Simulation summary

- bronze-phase titanium dioxide: vdW-DF-cx ΔE_f -3.29 eV atom⁻¹; vs lab value: TiO2 (rutile, P42/mnm): formation enthalpy = -945 kJ/mol (298.15 K)
- SnGeCSi5 (Amm2): DFT-PBE ΔE_f 0.39 eV atom⁻¹
- TiMoN (Imma): DFT (LDA) (remark: doubtful: it includes the strain energy of another functional's geometry) ΔE_f -1.27 eV atom⁻¹
- BN (Fmm2): rSCAN (remark: doubtful: it includes the strain energy of another functional's geometry) ΔE_f -1.44 eV atom⁻¹; vs lab value: BN (phase not stated): formation enthalpy = -254.4 kJ/mol (298 K)
- magnesium germanium arsenide (I-42d): revPBE+D3(BJ) ΔE_f -0.18 eV atom⁻¹
- Cs3BiSbBr9 (P3m1): DFT-PBE ΔE_f -1.34 eV atom⁻¹
- Li2Si (R-3m): MACE-MPA-0 (machine-learned potential) ΔE_f -0.22 eV atom⁻¹
- 4H-tin disulfide: PBE+D3(BJ) ΔE_f -0.53 eV atom⁻¹; vs lab value: SnS2 (P-3m1): formation enthalpy = -154 kJ/mol (298 K)
- strontium disilicide (P4_132): DFT-PBEsol ΔE_f -0.41 eV atom⁻¹; vs lab value: SrSi2 (I41/amd): formation enthalpy = -120.9 kJ/mol, or -0.4177 eV/atom (298 K, Knudsen effusion mass spectrometry and weight loss)
- Ba2PbHfO6 (Fm-3m): MACE-MPA-0 (machine-learned potential) ΔE_f -2.69 eV atom⁻¹
- Ru2Si (Pnma): DFT-r2SCAN ΔE_f -0.40 eV atom⁻¹
- LuPtIn (P-62m): LAK (remark: doubtful: it includes the strain energy of another functional's geometry) ΔE_f -1.05 eV atom⁻¹
- Ga6Se3TeS2, 2D sheet: DFT-PBEsol ΔE_f -0.54 eV atom⁻¹
- AsP (Cmc2_1): rSCAN (remark: doubtful: it includes the strain energy of another functional's geometry) ΔE_f 0.08 eV atom⁻¹
- Mo2WS3Se3, 2D sheet: PET-OMat-S+D3(BJ) (machine-learned potential) ΔE_f -0.71 eV atom⁻¹
- ordered Ge0.5Sn1.5SiN4 (Pm): PET-OMAD-S (machine-learned potential) ΔE_f -0.27 eV atom⁻¹
- ordered W0.25Mo0.75Se0.25Te1.75 (Pm), 2D sheet, 1L: PBE+D3(BJ) ΔE_f -0.18 eV atom⁻¹
- ordered NbBr2.5Cl1.5 (Cm): optB86b-vdW (remark: doubtful: it includes the strain energy of another functional's geometry) ΔE_f -1.30 eV atom⁻¹
- HfVO4 (P2_1/c): DFT-PBE (remark: doubtful: it includes the strain energy of another functional's geometry) ΔE_f -2.91 eV atom⁻¹
- Cs3OI (P6_3/mmc): DFT-PBE ΔE_f -1.32 eV atom⁻¹
- PbGe5 (P2_1): SCAN ΔE_f 0.21 eV atom⁻¹
- LiNO3 (R-3c): DFT-PBE (remark: doubtful: it includes the strain energy of another functional's geometry) ΔE_f -0.95 eV atom⁻¹; vs lab value: formation enthalpy = -483.1 kJ/mol, or -1.001 eV/atom (298 K)
- Ti2TaNbV2N6 (C2): PET-OMAD-S (machine-learned potential) ΔE_f -1.44 eV atom⁻¹
- Sn3Pb3Ge6Si8 (Pm): DFT-PBEsol (remark: doubtful: it includes the strain energy of another functional's geometry) ΔE_f 0.22 eV atom⁻¹
- Sn5ZnO6 (Pm), sheet, 1 layer: r2SCAN+D3(BJ) ΔE_f -1.29 eV atom⁻¹
- Cd2TiSnO6 (R3): MACE-MPA-0+D3(BJ) (machine-learned potential) ΔE_f -2.04 eV atom⁻¹
- 1T-tantalum diselenide (P-3m1): MACE-MPA-0 (machine-learned potential) (remark: doubtful: it includes the strain energy of another functional's geometry) ΔE_f -0.78 eV atom⁻¹
- LiCaZr2Pt12 (I4/mmm): PET-OMat-S (machine-learned potential) ΔE_f -0.78 eV atom⁻¹
- K4PtNiH4 (P4/mmm): PET-OMat-S+D3(BJ) (machine-learned potential) ΔE_f -0.17 eV atom⁻¹
- PdPtSTe (R3m), 2D sheet, 1L: r2SCAN+D3(BJ) ΔE_f -0.13 eV atom⁻¹
- ordered GaTe0.5Se0.5 (P3m1), 2D sheet, 1L: r2SCAN+D3(BJ) (remark: doubtful: it includes the strain energy of another functional's geometry) ΔE_f -0.47 eV atom⁻¹
- Sr2Hf2Pb2As (Cc): PET-OMAD-S (machine-learned potential) ΔE_f -0.45 eV atom⁻¹